Computed values

La$_2$Pt$_3$Pd$_3$ (space group No. 115) by PET-OMAD-S (machine-learned potential) → elastic stiffness constant C$_{44}$ 135.0 GPa, Poisson's ratio (Voigt–Reuss–Hill average) 0.232, polycrystalline longitudinal sound velocity 4.343 km s⁻¹, shear sound speed (polycrystalline) 2.566 km s⁻¹, θ$_D$ from the mean sound velocity 324.5 K
ordered Sn$_{0.5}$Si$_{0.5}$C (space group No. 115), +2.4% biaxial strain in the (001) plane by DFT (PBE) → volume 13.5 A^3/atom
TaWAs$_2$Cl$_2$ (space group No. 187), at 6 GPa by optB88-vdW → volume 17.9 A^3/atom
MoFe$_2$Al (space group No. 225) by DFT (r2SCAN) (remark: doubtful: the cell isn't fully relaxed) → mean density of states in a window of roughly ±0.2 eV centred on E$_F$ 1.060 states/eV per atom, ⟨v$_F$⟩ 2.537 10⁵ m/s, near-E$_F$ spin polarization -22.56 %, largest local spin magnetic moment μ$_{spin}$ 1.754 μB
příbramite (copper antimony diselenide) (space group No. 62) by DFT (PBEsol) → calculated band gap 0.51 eV [experiment: band gap = 1.09 eV (approximate value)]
zirconia (ZrO$_2$) (space group No. 29) by GW (G0W0 from PBE) → calculated minimum direct energy gap 5.501 eV [experiment: ZrO2 (monoclinic, P21/c): smallest direct gap = 5.3 eV (electron energy loss spectroscopy)]
cuprite (cuprous oxide) by revPBE+D3 (remark: without LO-TO splitting) → highest optical phonon frequency at Γ 619 cm⁻¹ [experiment: highest zone-centre phonon = 605 cm⁻¹ (cuprite, single crystal, infrared reflectance with Kramers-Kronig transformation)]
copper aluminum oxide (CuAlO$_2$) (space group No. 99) by DFT-LDA → frequency of the lowest Γ-point optical mode (negative values denote imaginary frequencies) -340.3 cm⁻¹